{"compound": "RbScS2 (rubidium scandium sulfide)", "space_group": "R-3m", "method": "r²SCAN", "density ρ [g/cm3]": 3.32, "energy above the convex hull of competing phases [meV atom⁻¹]": -44, "cohesive energy [eV atom⁻¹]": 4.67}
{"compound": "NaBiTi2O6 (sodium bismuth titanium oxide)", "space_group": "R3", "method": "DD-r2SCANH with spin-orbit coupling", "computed Eg [eV]": 4.14, "experimental value": "NaBiTi2O6 (alloy, R3c): band gap 3.26 eV (diffuse reflectance)"}
{"compound": "anatase HfO2", "method": "r2SCANh", "atomic volume [Å³ per atom]": 14.0, "experimental value": "HfO2 (P21/c): volume 11.53 Å³/atom (diffraction)"}
{"compound": "TlAl(SO4)2", "space_group": "R-3m", "method": "r²SCAN", "atomic volume [Å³ per atom]": 14.2}
{"compound": "FrIF", "space_group": "P2_1/c", "method": "HSE", "computed minimum direct band gap [eV]": 3.06}
{"compound": "Ni3Bi", "space_group": "I4/mmm", "method": "r²SCAN", "shear modulus G [GPa]": 28, "elastic modulus (E) [GPa]": 72}
{"compound": "CdTeO3", "space_group": "R-3", "method": "r2SCAN+rVV10", "atomic volume [Å³ per atom]": 16.3, "experimental value": "CdTeO3 (Pnma): volume 14.95 Å³/atom (293 K, diffraction)"}
{"compound": "CsTaS5 (cesium tantalum sulfide)", "space_group": "P2_1", "method": "r2SCAN+rVV10", "density ρ [g/cm3]": 4.09, "cohesive energy [eV atom⁻¹]": 4.40}
{"compound": "LiRu3Si2 (lithium ruthenium silicide)", "space_group": "I4/mmm", "method": "GGA-PBEsol", "ΔEf [eV atom⁻¹]": -0.52}
{"compound": "As3S6I", "space_group": "P-1", "method": "r2SCAN+D4", "density ρ [g/cm3]": 3.20}
{"compound": "CrSi", "space_group": "P213", "system": "no spin", "method": "r²SCAN", "atomic volume [Å³ per atom]": 11.8, "experimental value": "CrSi (P213): volume 12.33 Å³/atom (diffraction)"}
{"compound": "MgO2 (magnesium oxide)", "space_group": "R-3m", "system": "no spin", "method": "r2SCAN+rVV10", "density ρ [g/cm3]": 3.15, "cohesive energy [eV atom⁻¹]": 4.34, "experimental value": "MgO2 (Pa-3): density 3.3 g/cm³, cohesive energy 4.388 eV per atom (single crystal, atomization enthalpy at 298.15 K)"}
{"compound": "Rb2TiO3 (rubidium titanium oxide)", "space_group": "Cmcm", "method": "r²SCAN", "density ρ [g/cm3]": 4.23, "energy above the convex hull of competing phases [meV atom⁻¹]": -38, "cohesive energy [eV atom⁻¹]": 5.07}
{"compound": "Ba3Al2P4 (barium aluminum phosphide)", "space_group": "C2/c", "method": "HSE", "computed Eg [eV]": 1.76}
{"compound": "NaRhO2 (sodium rhodium oxide)", "space_group": "Fd-3m", "method": "DD-r2SCANH with spin-orbit coupling", "lowest direct band-to-band transition energy minus band gap in DD-r2SCANH [eV]": 0.04}
{"compound": "LiFeO2 (lithium iron oxide)", "space_group": "I-42d", "method": "r2SCAN+U", "atomic volume [Å³ per atom]": 11.0}